First-principles data

Q: What does MACE-MPA-0+D3(BJ) (machine-learned potential) give for C3H2F6O4S2 (space group P21) (at 1 GPa)?
A: The mean atomic volume is 12.8 Å^3/atom.
When C3H2F6O4S2 (P21) at ambient pressure is measured, the volume is 13.13 Å³/atom (294 K, diffraction).

Q: What does DFT-HSE06 give for BAl4P4As (space group R3m)?
A: The computed lowest direct bandgap is 1.505 eV.